Simulation summary

eskolaite (chromium sesquioxide)
functional: PET-OMat-S (machine-learned potential)
volume per atom: 10 Å^3/atom
expt.: volume 9.64 Å³/atom (diffraction)

CoPdCuIn (F-43m), on the lattice of CoNiCuIn
functional: DFT (LDA)
average Fermi velocity: 3.298 10⁵ m/s
maximum atom-resolved spin moment: 0.000 Bohr magnetons

cubic perovskite caesium cadmium fluoride, biaxially strained by -1.6% in the (001) plane
functional: DFT-HSE06
calculated bandgap: 5.4 eV

hexagonal CoPtCu6 (#187)
functional: DFT-PBEsol
density: 11.15 g/cc
mean NN distance: 2.527 Å
lattice parameter along the a axis: 5.125 Å
unit-cell parameter c: 4.161 Å
average distance from the Co site to its 12 nearest neighbors: 2.553 Å

WMoO6, sheet
functional: HSE06@PBE
calculated bandgap: 3.1 eV

3C-SiC (F-43m)
functional: LAK
remark: without LO-TO splitting
highest phonon wavenumber at q = 0 (without LO–TO splitting): 797 cm-1
expt.: highest zone-centre phonon 797.5 cm⁻¹ (3C (zinc blende), 292 K, FTIR reflectance)

rhombohedral NaLiNb2O6 (#146), biaxially strained by +1% in the (0001) plane
functional: DFT-PBE
volume per atom: 12 Å^3/atom

trigonal HgCdSe2 (#156)
functional: DFT-PBEsol
ΔEf: -0.4 eV per atom

orthorhombic Ta2W3Re (#35)
functional: optB88-vdW
ΔEf: 0.0 eV per atom

W3MoS8 (P-6m2), -0.75% biaxial strain in the (0001) plane
functional: GFN1-xTB (tight binding)
strain energy: 1.371 meV per atom
mean in-plane normal stress in the tension-positive convention: -1.745 GPa

monoclinic Ti3PtSi4 (#6), biaxially strained by -1.6% in the (001) plane
functional: DFT (LDA)
electronic density of states near the Fermi level (within about 0.2 eV): 0.614 states/eV per atom

orthorhombic silicon(IV) oxide (#46)
functional: HSE06@PBE
calculated bandgap: 7.4 eV
expt.: SiO2 (phase not stated): band gap 9.0 eV (indirect)